Computed values

* hcp Co in P6$_{3}$/mmc, +1.6% equibiaxial strain in (0001), other strain components zero: WC density of states within about 0.2 eV of the Fermi energy 0.838 states/eV per atom, spin polarization ratio near the Fermi energy -63.54 %, maximum site-projected spin moment 1.622 Bohr magnetons; vs experiment: unstrained Co (P63/mmc): ordered moment = 1.71 μB (powder, for Co)
* SrPbSn2O6 in P4/mmm: GGA-PBEsol G$_{Hill}$ 90.46 GPa, Hill Young's modulus E$_{H}$ 228.5 GPa, single-crystal elastic constant C11 301.1 GPa, single-crystal elastic constant C12 90.25 GPa, single-crystal elastic constant C13 89.95 GPa